PBE predicts that ScInN2 (C2/m, monoclinic) (remark: doubtful) has a harmonic average of the effective mass of holes over crystal directions of 0.651 m₀.

r2SCAN predicts that a neutral Ni-on-Pd antisite (site 3 of 3) in Rb4Pd3Ni3S8 (C2) (36-atom cell) has a mean outward displacement of first-shell atoms from the defect site of -0.133 Å and a maximum displacement of a host atom from its unrelaxed position of 0.142 Å.

PBEsol predicts that the (100) face of PtPdSi2 (Pmn21, orthorhombic) (film thickness 7.1 Å) has a surface energy per unit area of 1.7 J/m^2.

PBE gives the (10-10) face of In (P63/mmc, hexagonal) (film thickness 8.7 Å) (remark: doubtful: it includes the strain energy of another functional's geometry) a surface energy per unit area of 0.3 J/m^2. In the lab, In (phase not stated) shows a mean surface energy of 0.674 J/m² (high temperature, printed temperature unit doubtful).

PBE predicts that Hg replacing Cu (HgCu) in Cu2AlGaO4 (P-3m1, trigonal) (1/8 substitution) has a net magnetic moment of the simulation cell (spin only) of 0.938 μ_B and a largest single-site spin moment (m_max) of 0.137 μ_B.

r2SCAN gives a neutral N vacancy (site 2 of 8) in GeSi5N8 (Pm) (28-atom cell) a mean outward displacement of first-shell atoms from the defect site of -0.092 Å and a maximum displacement of a host atom from its unrelaxed position of 0.427 Å.

PBE+D3(BJ) gives P replacing Se (PSe) in Re2S3Se (Pm, monoclinic) (1/4 substitution) a unit cell dimension a of 5.778 Å, a cell parameter along the b axis of 3.031 Å, a lattice constant c of 6.325 Å, an average distance from the dopant site to its 3 nearest neighbors of 2.483 Å and a volumetric strain based on volume per atom of -1.216 %.

r2SCAN predicts that a 2D sheet of orthorhombic PdS2 (layer count 2) has a conduction band minimum below the vacuum level of 4.7 eV.

r²SCAN+rVV10 gives the (100) surface of RuB2 (Pmmn) (7.1 Å film) an electronic density of states near the Fermi level (within about 0.2 eV) of 0.289 states/eV per atom.

PBEsol gives neutral interstitial In (In_i) in In6P3As2Sb (P1, triclinic) (24-atom simulation cell) a maximum displacement of a host atom from its unrelaxed position of 0.329 Å.

HSE06@PBE gives the (110) surface of 3C-SiC (F-43m) (4.7 Å film, hydrogen-capped) a theoretical electronic band gap of 3.7 eV. In the lab, bulk SiC (3C, F-43m) shows a band gap of 2.2 eV (298 K).

HSE06 gives the (11-20) face of CuPt-ordered In2AsSb (R3m, rhombohedral) (film thickness 6.7 Å) a VBM depth below vacuum of 5.1 eV.

revPBE predicts that the (111) surface of Au (Fm-3m) (14.5 Å film) (remark: doubtful: it includes the strain energy of another functional's geometry) has a surface energy per unit area of 0.9 J/m^2. In the lab, Au (Fm-3m) shows a mean surface energy of 1.37 J/m² (in ultra high vacuum or helium).

PBEsol predicts that the (010) face of cementite-type Pd3P (film thickness 7.4 Å) has a surface energy per unit area of 1.5 J/m^2.

PBE gives the (11-20) face of SrPtAs (P63/mmc, hexagonal) (film thickness 6.5 Å) a surface energy per unit area of 0.9 J/m^2.

MEAM (force field) gives the (11-20) face of L11 NiCu (film thickness 4.9 Å) a surface energy per unit area of 1.6 J/m^2.

PBE+D3 predicts that a sheet of 4H-SnS2 (P63mc) (2 layers) has a theoretical lowest direct bandgap of 1.641 eV. In experiments on bulk SnS2 (CdI2 type, P-3m1), the smallest direct gap is 2.88 eV (single crystal, forbidden direct transitions, optical absorption).

PBE+D3(BJ) predicts that a neutral missing As atom (VAs) (3-fold site) in As2S3 (C2/m, monoclinic) (30-atom simulation cell, As-rich chemical potentials) has an E_f of 2.2 eV.

LDA gives the (11-20) face of TaNbN2 (P-6m2, hexagonal) (film thickness 7.4 Å) a vacuum work function of 4.1 eV.

PBEsol gives YSc2N3 (Immm, orthorhombic) (remark: without LO-TO splitting) a highest Γ-point phonon frequency of 548 cm-1.

r2SCAN predicts that the (11-20) face of Ga2CO (R3m, rhombohedral) (film thickness 8.2 Å) has a conduction band minimum below the vacuum level of 4.5 eV.

PBEsol gives a 2D sheet of MoWSe3Te a harmonic average of the effective mass of holes over crystal directions of 0.575 m₀ and a mixing energy relative to isostructural W2Se3Te and Mo2Se3Te sheets of 0.650 meV atom⁻¹.

B3LYP gives NaBaP (P-62m, hexagonal) a theoretical electronic band gap of 2.1 eV.

HSE03 gives the (100) face of In5P2Sb3 (Imm2, orthorhombic) (film thickness 8.9 Å) a VBM depth below vacuum of 5.1 eV.

PBE predicts that the (100) surface of Co2Si (Pnma) (9.8 Å film) has a surface energy per unit area of 2.3 J/m^2.

SCAN predicts that a 2D sheet of TaMoS4 (Pm, monoclinic) (layer count 2) (remark: doubtful: the average over energy may be far from the value at the Fermi level itself, and can even change the other way) has an electronic density of states near the Fermi level (within about 0.2 eV) of 0.393 states/eV per atom.

PBE gives VNbN2 (P3m1, trigonal) a unit cell dimension a of 3.106 Å, a lattice constant c of 5.721 Å, a theoretical density of 5.972 g/cm³, a mean nearest-neighbor separation of 1.908 Å and a shortest interatomic distance of 1.838 Å.

PBEsol gives the (001) face of ZrVP (Pnma, orthorhombic) (film thickness 3.9 Å) a mean nearest-neighbor separation of 2.464 Å, a z_max − z_min of the slab's atomic positions of 2.496 Å and a shortest interatomic distance of 2.382 Å.

LDA predicts that a sheet of 3R-MoTe2 (R3m) (4 layers) has a theoretical lowest direct bandgap of 0.901 eV. Measurements on bulk MoTe2 (P63/mmc) find a smallest direct gap of 1.06 eV (spectroscopic ellipsometry).

r2SCAN gives In3GaSbP3 (R3m, rhombohedral) a unit cell dimension a of 8.405 Å and a lattice constant c of 10.37 Å.

PBEsol gives the (001) face of MnFe2Co2 (C2/m, monoclinic) (film thickness 13.3 Å) a surface energy per unit area of 3.0 J/m^2.

r2SCAN gives GaAl2N3 (P-3m1, trigonal) a unit cell dimension a of 2.898 Å, a lattice constant c of 7.107 Å, a theoretical density of 5.322 g/cm³, a mean nearest-neighbor separation of 2.039 Å and a shortest interatomic distance of 2.027 Å.